DFT results

Ti4Co3Ni [Amm2] / PET-OMat-S (machine-learned potential) / formation energy from the elements -0.38 eV/atom
trigonal Mg2In2S3Te2 [P-3m1] / rev-vdW-DF2 / formation energy from the elements -0.86 eV/atom
monoclinic La4SbP2Se [P2/m] / DFT-PBEsol (remark: without LO-TO splitting) / highest phonon wavenumber at q = 0 (without LO–TO splitting) 249 cm⁻¹
monoclinic ordered Ga0.8Al0.2Sb [Cm], ε_biax = +1.6% in the (11-20) plane, all other strains zero / DFT (LDA) / energy relative to the unstrained structure 5.945 meV atom⁻¹ / half-trace of the in-plane stress tensor (compression negative) 2.028 GPa
monoclinic La2ScInO6 [C2/m] / r2SCAN+rVV10 / CBM effective mass 1.29 m_e
monoclinic zinc tungstate [P2/c], cell parameters taken from MnWO4 / HSEsol / calculated minimum direct energy gap 4.304 eV
rhombohedral Pb4SnSe4Te [R3m] / PET-OMAD-S (machine-learned potential) / bulk modulus 47 GPa
tetragonal VFeCoGe [P4mm] / DFT-r2SCAN / bulk modulus 153 GPa
cubic CrMn2Fe [Fm-3m] / vdW-DF-C09 (remark: doubtful) / density of states N(E) averaged over approximately E_F ± 0.2 eV 1.082 states/eV per atom / mean Fermi velocity ⟨v_F⟩ 1.821 10⁵ m/s / spin polarization near E_F 40.43 % / largest local magnetic moment (spin contribution) 2.296 μB
rhombohedral HfInS2 [R-3m] / SCAN / density of states N(E) averaged over approximately E_F ± 0.2 eV 0.386 states/eV per atom / mean Fermi velocity ⟨v_F⟩ 6.322 10⁵ m/s
monoclinic InP3N4 [Cm] / SevenNet-0 (machine-learned potential) (remark: doubtful: it relaxed to a cell whose proportions differ from the given one's by over 8%) / G_H 30.34 GPa / Hill Young's modulus E_H 79.80 GPa / Poisson's ratio (Voigt–Reuss–Hill average) 0.315 / longitudinal sound velocity v_l (polycrystalline) 5.185 km/s / aggregate shear-wave velocity V_S 2.693 km/s / θ_D from elastic constants 380.8 K
triclinic C14H10N4O4 [P-1], at 1 GPa / rVV10 / average volume per atom 9.6 A^3/atom [lab value: C14H10N4O4 (P-1) at ambient pressure: volume = 10.53 Å³/atom (298 K, diffraction)]
trigonal PtTl2F6 [P-3m1] / DFT (LDA) / c33 67.87 GPa / c44 18.93 GPa / Poisson's ratio (Voigt–Reuss–Hill average) 0.365 / longitudinal sound velocity v_l (polycrystalline) 2.908 km/s / aggregate shear-wave velocity V_S 1.341 km/s / θ_D from elastic constants 185.1 K
monoclinic C7H11NO4 [P21] / PET-OMAD-S+D3(BJ) (machine-learned potential) (remark: without LO-TO splitting) / highest phonon wavenumber at q = 0 (without LO–TO splitting) 3362 cm⁻¹
monoclinic C4H8N2O4 [C2/m], at 4 GPa / r2SCAN+D3(BJ) / average volume per atom 8.0 A^3/atom [lab value: C4H8N2O4 (C2/m) at ambient pressure: volume = 9.35 Å³/atom (diffraction)]
Rh2CoAs [I4/mmm] / DFT-r2SCAN / minimum optical phonon frequency ω_min at the Γ point (imaginary modes negative) 48.68 cm⁻¹
hexagonal WCu3Al2 [P63/mmc] / SevenNet-0 (machine-learned potential) / c44 16.72 GPa / Poisson's ratio (Voigt–Reuss–Hill average) 0.407 / longitudinal sound velocity v_l (polycrystalline) 4.325 km/s / aggregate shear-wave velocity V_S 1.716 km/s / θ_D from elastic constants 243.4 K
tetragonal K5AgO2Se [P4/mmm], uniaxial strain ε = -1% along [001] / DFT (LDA) (remark: doubtful) / hole eff. mass (directional harmonic avg.) 2.018 m_e
tetragonal Sc2CoAl [P4/mmm], cell parameters taken from Sc2CoIn / DFT-HSE06 / density of states N(E) averaged over approximately E_F ± 0.2 eV 0.346 states/eV per atom / spin polarization near E_F -7.75 % / largest local magnetic moment (spin contribution) 1.718 μB
trigonal Pb3SnHg2Te6 [P3m1] / PET-OMat-S (machine-learned potential) / average volume per atom 32.8 A^3/atom
SrRu2O6 [P-31m] / PBEsol+DMFT / largest lasting magnetic moment of any d shell in the paramagnetic regime 0.811 μB / instantaneous d-shell moment (maximum over sites) 1.865 μB / mass enhancement m*/m 1.963
tetragonal Y2PdMn3In4 [P-4m2] / DFT-PBEsol (remark: without LO-TO splitting) / highest phonon wavenumber at q = 0 (without LO–TO splitting) 259 cm⁻¹
triclinic C4H5F3O3 [P-1], at 4.5 GPa / TPSSh / calculated minimum direct energy gap 6.195 eV
monoclinic Ir2Cu4Al [C2/m] / DFT-PBEsol / formation energy from the elements -0.16 eV/atom